When BaTiO3 (P4mm) at ambient pressure is measured, the smallest direct gap is 3.05 eV (298 K, optical absorption).
Q: What does HSE03 give for rhombohedral BaTiO3 [R3m, rhombohedral] (external pressure of 3 GPa)?
A: The calculated minimum direct band gap is 4.028 eV.

As measured, K1 S2 Y1 (R-3m) has a band gap of 4.01 eV (doped, band edge in photoluminescence excitation).
Q: What does PBE give for K1 S2 Y1 [R-3m, rhombohedral]?
A: The calculated band gap is 2.36 eV.

Q: What does PET-OMAD-S (machine-learned potential) give for Nb3Mo3Al2 [R32]?
A: The mean atomic volume is 15.9 Å³ per atom.

Q: What does r²SCAN give for Lu2CuGa8 [P4/mmm]?
A: The formation energy is -0.38 eV/atom.

Q: What does PBE give for a sheet of WMoS2Se2 (+3.2% uniaxial strain along a shortest lattice vector) (remark: without LO-TO splitting)?
A: The highest-frequency Γ mode without LO–TO splitting is 395 cm-1.

In experiments on Li1 Mn1 O2 (Pmmn), the ordered moment is 3.69 μB (for Mn, at 11 K, by neutron diffraction, on a powder).
Q: What does r²SCAN give for Li1 Mn1 O2 [Fddd, orthorhombic]?
A: The maximum local spin moment is 3.670 Bohr magnetons.

Task: estimate the PBE0@PBE result for Ge2 O8 Si1 Sn1 [C2/m, monoclinic] (-3% biaxial strain parallel to (001)).
Answer: calculated band gap 5.50 eV

Q: What does PBE give for Ge1 Hf2 O8 Zr1 [P2, monoclinic]?
A: The calculated band gap is 3.69 eV.

Q: What does SevenNet-0 (machine-learned potential) give for Ge1 Ni2 Si1 [P21/m, monoclinic] (under uniaxial strain of +2% in the [010] direction)?
A: The mean atomic volume is 12.9 Å³ per atom.

Q: What does r²SCAN give for Ga1 Sb1 [P4/mmm, tetragonal]?
A: The density of states within about 0.2 eV of the Fermi energy is 0.514 states/eV per atom.

Task: estimate the LAK result for Ba2 O6 Sn1 Ti1 [P4/mmm, tetragonal].
Answer: calculated band gap 3.27 eV

Q: What does PBE give for O6 Te1 W1 [R-3, rhombohedral] (+2% biaxial strain parallel to (0001))?
A: The mean atomic volume is 13.2 Å³ per atom.

Task: estimate the PBEsol result for Cl1 Cs1 I1 Rb1 [P4mm, tetragonal] (-3.6% biaxial strain parallel to (001)).
Answer: calculated band gap 4.04 eV

Q: What does PET-OMat-S (machine-learned potential) give for fcc Cu (+1.6% uniaxial deformation along [110], cell otherwise fixed)?
A: The E_strained − E_unstrained is 2.043 meV per atom and the tension-positive uniaxial stress is 3.348 GPa.

In experiments on Al1 La1 O3 (perovskite), the band gap is 5.6 eV (d-state bandgap).
Task: estimate the HSE06@PBE result for Al1 La1 O3 [Imma, orthorhombic].
Answer: calculated band gap 5.59 eV

In the lab, Al2 Ga1 N3 (alloy, P63mc) shows a band gap of 4.87 eV (film, optical transmittance and reflectance).
Q: What does PBE+D3 give for Al2 Ga1 N3 [Cm, monoclinic] (Cm configuration, 44% heteroatomic pairs)?
A: The calculated minimum direct band gap is 3.399 eV.

Q: What does LDA+U give for V2Sn2S7Se [P3m1]?
A: The net magnetization is 0.18 μB/atom.

Task: estimate the PW91 result for Co3 Ge1 Pd3 Si2 [P-6, hexagonal] (ferromagnetic order).
Answer: density of states within about 0.4 eV of the Fermi energy 0.804 states/eV per atom, spin polarisation near the Fermi level -45.60 % and maximum local spin moment 0.661 Bohr magnetons

Q: What does r²SCAN give for WS3 [P6/mmm] (remark: doubtful)?
A: The density of states within about 0.4 eV of the Fermi energy is 0.482 states/eV per atom.

Q: What does PBEsol give for marcasite-type RuAs2 ((001) in-plane biaxial strain of +2.4%, no out-of-plane cell relaxation)?
A: The ⟨d_NN⟩ is 2.493 Å, the shortest bond length from As to its first coordination sphere is 2.493 Å and the maximum first-shell bond length around arsenic is 2.564 Å.

Task: estimate the LDA result for Ca1 O8 W2 Zn1 [P2, monoclinic] (remark: doubtful: it includes the strain energy of another functional's geometry).
Answer: formation energy -2.61 eV/atom

Q: What does optB88-vdW give for Sc2CdS4 thiospinel?
A: The formation energy is -1.85 eV/atom.

Experimentally, SiO2 (P6222) has a volume of 13.23 Å³/atom (diffraction).
Task: estimate the r²SCAN result for SiO2 [P6222].
Answer: mean atomic volume 13.7 Å³ per atom

Task: estimate the LDA result for Br1 Cu1 In2 Se3 [P1, triclinic].
Answer: calculated band gap 0.52 eV

Q: What does PET-MAD-S 1.6 (machine-learned potential) give for InYAl2N4 [P3m1]?
A: The K_0 is 154 GPa.

Measurements on TiCu (P4/nmm) find a volume of 14.22 Å³/atom (diffraction).
Q: What does EAM (force field) give for γ-TiCu [P4/nmm]?
A: The mean atomic volume is 14.8 Å³ per atom.

Task: estimate the PET-OMAD-S (machine-learned potential) result for Ag1 Ga1 S1 Se1 [Pc, monoclinic] (P1 configuration, 50% heteroatomic pairs).
Answer: Hill-averaged shear modulus G_H 17.81 GPa, modulus of elasticity (Hill average) 48.63 GPa, maximum zone-centre vibrational frequency of the computational cell 330.1 cm-1, E − E(I212121 ordering) 3.819 meV per atom, Poisson's ratio (Hill) 0.365 and longitudinal sound velocity v_l (polycrystalline) 3.976 km s⁻¹

Task: estimate the LDA result for Al1 As1 B1 N1 [R3m, rhombohedral] (at the lattice parameters of GaBNAs).
Answer: calculated minimum direct band gap 0.561 eV

When Ca1 Si2 (P-3m1) is measured, the volume is 22.25 Å³/atom (diffraction).
Task: estimate the r²SCAN result for Ca1 Si2 [P4132, cubic].
Answer: mean atomic volume 21.4 Å³ per atom

Q: What does BLYP give for Ge1 O4 Si1 [P321, trigonal] (external pressure of 3 GPa)?
A: The electron effective mass m* is 0.57 m0.

Q: What does PBEsol give for Al1 In1 N2 [P3m1, trigonal] (external pressure of 1.5 GPa)?
A: The mean atomic volume is 12.8 Å³ per atom.

Q: What does PBE+D3(BJ) give for Al2 As1 N1 [P3m1, trigonal]?
A: The formation energy is -0.44 eV/atom.